Within r2SCAN, SrPdNiAl5 in Imm2 is found to have an average volume per atom of 18.2 Å³/atom.
Within r2SCAN, Pb8Si7C in R3m is found to have an average volume per atom of 28.4 Å³/atom.
Within PBEsol, CsCrS2 in Immm is found to have an average volume per atom of 27.2 Å³/atom.
Within PBEsol, Fe14AlPb in Cmmm is found to have an average volume per atom of 11.8 Å³/atom.
Within SevenNet-l3i5 (machine-learned potential), BaVO2H in P4/mmm is found to have an average volume per atom of 13.3 Å³/atom.
When unstrained PbO (Pbcm) is measured, the volume is 19.30 Å³/atom (diffraction). Within r²SCAN+D3(BJ), beta-PbO in Pbcm (-1.6% uniaxial strain along [001]) is found to have an average volume per atom of 19.3 Å³/atom.
Sc2In3Ga2N7 in I4mm (at 2 GPa) was studied in PET-OMat-S (machine-learned potential), where its average volume per atom equals 11.7 Å³/atom.
Within PBEsol, NaSr2Fe2N3 in C2/c (under uniaxial strain of -4.5% in the [100] direction) is found to have an average volume per atom of 15.3 Å³/atom.
Within r2SCAN, FeMg6Ge2 in P-62m is found to have an average volume per atom of 18.8 Å³/atom.
As measured, CoSi2 (Fm-3m) has a volume of 12.87 Å³/atom (diffraction). Within GFN1-xTB (tight binding), cobalt disilicide (CoSi2) in Pnnm is found to have an average volume per atom of 14.4 Å³/atom.
Within MACE-MPA-0 (machine-learned potential), Al2Hf2O7 in C2/m is found to have an average volume per atom of 12.7 Å³/atom.
Within r²SCAN+D3(BJ), thionyl chloride (SOCl2) in P21/c (P = 1 GPa) is found to have an average volume per atom of 21.2 Å³/atom.
As measured, unstrained SrTiO3 (I4/mcm) has a volume of 11.84 Å³/atom (diffraction). Within PBEsol, tetragonal strontium titanate in I4/mcm (+1.5% biaxial strain parallel to (110)) is found to have an average volume per atom of 12.0 Å³/atom.
SrLaAgS2Se in Cmcm was studied in r2SCAN, where its average volume per atom equals 26.4 Å³/atom.
Within LDA, ScZrP2 in R-3m is found to have an average volume per atom of 17.5 Å³/atom.
Within rMS-RPBEl, AgPbBi2Te4 in P2/m (P = 2 GPa) is found to have an average volume per atom of 30.2 Å³/atom.
Within GFN1-xTB (tight binding), TaW3Se8 in P-6m2 (-1.6% biaxial strain parallel to (0001)) is found to have an average volume per atom of 18.2 Å³/atom.
Within PBEsol, FeNiAs in P-62m (remark: not the ground state) is found to have an average volume per atom of 11.9 Å³/atom.
hafnium trisulfide (HfS3) in P21/m (under uniaxial strain of +1.5% in the [100] direction) was studied in LDA, where its average volume per atom equals 19.0 Å³/atom.
Experimentally, TiPt8 (I4/mmm) has a volume of 14.96 Å³/atom (diffraction). TiPt8 in I4/mmm was studied in PET-MAD-S 1.6 (machine-learned potential), where its average volume per atom equals 15.2 Å³/atom.
Within MACE-MPA-0 (machine-learned potential), CdGa4Sb4S in R3m (under uniaxial strain of +0.8% in the [11-20] direction) is found to have an average volume per atom of 29.3 Å³/atom.
SmCoSn in P4/nmm was studied in PET-OMat-S (machine-learned potential), where its average volume per atom equals 22.6 Å³/atom.
Within PBEsol, HfTiNi2Cu2In2 in P-4m2 (P-4m2 site ordering, fraction of unlike pairs = 100%) is found to have an average volume per atom of 14.7 Å³/atom.
Within BLYP, AuCoO2 in R-3m is found to have an average volume per atom of 11.9 Å³/atom.